Calculated properties

At the DFT-PBE level, half-Heusler LiCdAs (F-43m, No. 216) shows a lattice constant a of 6.341 Å, a mass density of 5.060 g/cm3, a mean nearest-neighbour (NN) spacing of 2.746 Å and a minimum nearest-neighbour distance of 2.746 Å. According to DFT-PBE, Pb substituting for Na in NaLiBa2H6 (Fm-3m) (1 in 4) has a lattice constant a of 8.367 Å, an average distance from the dopant site to its 6 nearest neighbors of 2.263 Å and a per-atom volume change ΔV/V0 of 4.350 %. As measured, Au (Fm-3m) has a = 4.079 Å (cubic, 300 K) and a density of 19.32 g/cm³ (cast). At the DFT-PBE level, Au (Fm-3m) shows a lattice constant a of 4.155 Å, a mass density of 18.23 g/cm3, a mean nearest-neighbour (NN) spacing of 2.938 Å and an Au–neighbour distance averaged over the 12 closest atoms of 2.938 Å. According to PBE+D3(BJ), S at the Se position (site 3 of 4) in orthorhombic NbMo₃Se₈ (Pmm2, No. 25) (site fraction 1/16) has a lattice constant a of 3.308 Å, a unit-cell edge length b of 12.55 Å, a cell length c of 5.733 Å, an average distance from the dopant site to its 3 nearest neighbors of 2.409 Å and a per-atom volume change ΔV/V0 of -0.681 %. According to DFT-PBEsol, orthorhombic AgCu₂Sn (Pmn2₁, No. 31) has a lattice constant a of 4.436 Å, a unit-cell edge length b of 4.981 Å and a cell length c of 5.549 Å. According to DFT-PBEsol, rhombohedral PdNiSi₄ (R-3m, No. 166) has a lattice constant a of 3.938 Å, a cell length c of 19.42 Å, a mass density of 5.301 g/cm3, a mean nearest-neighbour (NN) spacing of 2.365 Å and a minimum nearest-neighbour distance of 2.320 Å. Experimentally, YBr3 (FeCl3 type, R-3) has a density of 3.95 g/cm³. According to PBE+D3(BJ), monoclinic yttrium tribromide (C2/m, No. 12) has a lattice constant a of 7.058 Å, a unit-cell edge length b of 12.19 Å, a cell length c of 6.789 Å, a mass density of 3.982 g/cm3, a mean nearest-neighbour (NN) spacing of 2.793 Å and a conventional unit-cell parameter β of 110.2 degrees. According to DFT-PBE, Cu at the Zn position (site 2 of 5) in trigonal CdZn₅O₆ (P3m1, No. 156) (site fraction 1/15) has a lattice constant a of 3.325 Å, a cell length c of 16.28 Å, an average distance from the dopant site to its 4 nearest neighbors of 2.025 Å and a per-atom volume change ΔV/V0 of -0.067 %. At the DFT-PBE level, N at the O position (next to 3 Ga) in monoclinic GaAlO₃ (Cm, No. 8) (doped with 5.56% nitrogen) shows a lattice constant a of 12.26 Å, a unit-cell edge length b of 3.017 Å, a cell length c of 5.783 Å, an average distance from the dopant site to its 3 nearest neighbors of 1.926 Å and a per-atom volume change ΔV/V0 of 0.825 %. At the DFT-r2SCAN level, tetragonal Ge₃Sn (P-4m2, No. 115) shows a lattice constant a of 4.169 Å and a cell length c of 5.927 Å. According to DFT-PBE, hexagonal CaMg₂S₃O₁₂ (P6₃/m, No. 176) has a lattice constant a of 8.540 Å and a cell length c of 7.413 Å. At the DFT-PBE level, Zn at the Ag position in rhombohedral silver monochloride (R-3m, No. 166) (doped at 1 in 16, biaxially strained by -3% in the (111) plane) shows a lattice constant a of 3.845 Å, a cell length c of 10.27 Å, an average distance from the dopant site to its 6 nearest neighbors of 2.521 Å and a per-atom volume change ΔV/V0 of 1.288 %. In experiments on FeCl3 (R-3), a = 6.06 Å (hR8, hexagonal axes) and the density is 2.898 g/cm³ (298 K). According to rVV10, molysite (FeCl3) (R-3) (remark: not the ground state) has a lattice constant a of 6.112 Å, a cell length c of 17.21 Å, a mass density of 2.902 g/cm3, a mean nearest-neighbour (NN) spacing of 2.410 Å and an average interlayer distance d of 5.737 Å. As measured, LaB6 (Pm-3m) has a = 4.157 Å (CaB6 type) and a density of 4.73 g/cm³. According to DFT-PBEsol, cubic lanthanum hexaboride (Pm-3m, No. 221) has a lattice constant a of 4.129 Å, a mass density of 4.807 g/cm3, a mean nearest-neighbour (NN) spacing of 1.846 Å and a minimum nearest-neighbour distance of 1.648 Å. According to DFT-PBEsol, Sb at the Ru position in cubic ruthenium ditelluride (Pa-3, No. 205) (site fraction 1/8) has a lattice constant a of 6.474 Å, an average distance from the dopant site to its 6 nearest neighbors of 2.925 Å and a per-atom volume change ΔV/V0 of 5.423 %. At the DFT-PBEsol level, Hf substituting for Th in ThCr2Si2 (I4/mmm) (1 in 5) shows a lattice constant a of 3.948 Å, a cell length c of 10.42 Å, an average distance from the dopant site to its 16 nearest neighbors of 3.135 Å and a per-atom volume change ΔV/V0 of -3.254 %. According to DFT-r2SCAN, Ag2NiSn (P4/nmm) has a lattice constant a of 4.255 Å and a cell length c of 7.339 Å. At the DFT-PBEsol level, Sb at the Mg position (site 1 of 2) in orthorhombic Mg₃ZnO₄ (Cmmm, No. 65) (8.33% Sb doping, in-plane biaxial strain of -1%, (001) orientation (pseudocubic {110})) shows a lattice constant a of 5.911 Å, a unit-cell edge length b of 8.366 Å, a cell length c of 3.141 Å, an average distance from the dopant site to its 6 nearest neighbors of 2.296 Å and a per-atom volume change ΔV/V0 of 4.385 %. According to DFT-r2SCAN, Sb at the As position in α-Rh₂As (site fraction 1/8) has a lattice constant a of 5.735 Å, an average distance from the dopant site to its 8 nearest neighbors of 2.565 Å and a per-atom volume change ΔV/V0 of 2.085 %. According to DFT-PBE, a 2D form of zinc thioindate has a lattice constant a of 3.918 Å and a distance between the outermost atomic planes of 9.684 Å. According to DFT-r2SCAN, Al3AsSb2 (Cm) has a lattice constant a of 7.360 Å, a unit-cell edge length b of 12.76 Å and a cell length c of 4.254 Å. When InSe (rhombohedral, R3m) is measured, the density is 5.59 g/cm³. According to r²SCAN+D3(BJ), monoclinic indium(II) selenide has a lattice constant a of 11.73 Å, a unit-cell edge length b of 4.104 Å, a cell length c of 4.760 Å, a mass density of 5.991 g/cm3, a mean nearest-neighbour (NN) spacing of 2.677 Å and a conventional unit-cell parameter β of 110.3 degrees. At the DFT-PBEsol level, Mn at the Cu position in trigonal RuCu₂Al₆ (P-3m1, No. 164) (site fraction 1/8) shows a lattice constant a of 4.051 Å, a cell length c of 10.19 Å, an average distance from the dopant site to its 8 nearest neighbors of 2.494 Å and a per-atom volume change ΔV/V0 of 0.306 %. At the DFT-r2SCAN level, Bi at the Zn position (site 5 of 7) in rhombohedral Zn₇S₄Se₂Te (R3m, No. 160) (site fraction 1/21) shows a lattice constant a of 3.965 Å, a cell length c of 68.51 Å, an average distance from the dopant site to its 4 nearest neighbors of 2.871 Å and a per-atom volume change ΔV/V0 of 2.388 %. According to DFT-PBEsol, trigonal In₃AsSb₂ (P3m1, No. 156) has a lattice constant a of 4.512 Å, a cell length c of 11.06 Å, a mass density of 5.646 g/cm3, a mean nearest-neighbour (NN) spacing of 2.728 Å and a minimum nearest-neighbour distance of 2.640 Å. According to DFT-PBEsol, Li at the Cu position (site 1 of 2) in monoclinic BaSr₃Cu₂O₆ (C2, No. 5) (doped with 16.7% lithium) has a lattice constant a of 5.323 Å, a unit-cell edge length b of 12.68 Å, a cell length c of 5.315 Å, an average distance from the dopant site to its 4 nearest neighbors of 2.072 Å and a per-atom volume change ΔV/V0 of -0.099 %. According to DFT-r2SCAN, HgZnS2 (Cm) has a lattice constant a of 14.77 Å, a unit-cell edge length b of 3.966 Å and a cell length c of 9.624 Å. At the DFT-PBEsol level, Te substituting for S in beta-HgS (F-43m) (1 in 16) shows a lattice constant a of 5.927 Å, an average distance from the dopant site to its 4 nearest neighbors of 2.767 Å and a per-atom volume change ΔV/V0 of 1.984 %. At the DFT-PBE level, rhombohedral GaAl₃PAs₃ (R3m, No. 160) shows a lattice constant a of 4.016 Å and a cell length c of 39.31 Å. When Si2CN4 (Aea2) is measured, a = 5.44, b = 13.58, c = 4.81 Å (powder, diffraction, on the paper's own axes). At the DFT-PBEsol level, orthorhombic Si₂CN₄ (Aea2, No. 41) shows a lattice constant a of 5.502 Å, a unit-cell edge length b of 13.98 Å, a cell length c of 4.866 Å, a mass density of 2.204 g/cm3, a mean nearest-neighbour (NN) spacing of 1.496 Å and a minimum nearest-neighbour distance of 1.210 Å. At the PBE+D3(BJ) level, I at the S position (next to 3 Ta) in trigonal TaMoS₂Se₂ (P3m1, No. 156) (site fraction 1/8) shows a lattice constant a of 3.309 Å, a cell length c of 12.62 Å, an average distance from the dopant site to its 3 nearest neighbors of 2.815 Å and a per-atom volume change ΔV/V0 of 3.327 %. At the DFT-r2SCAN level, Zr2CO (P4/mmm) shows a lattice constant a of 3.287 Å and a cell length c of 4.632 Å.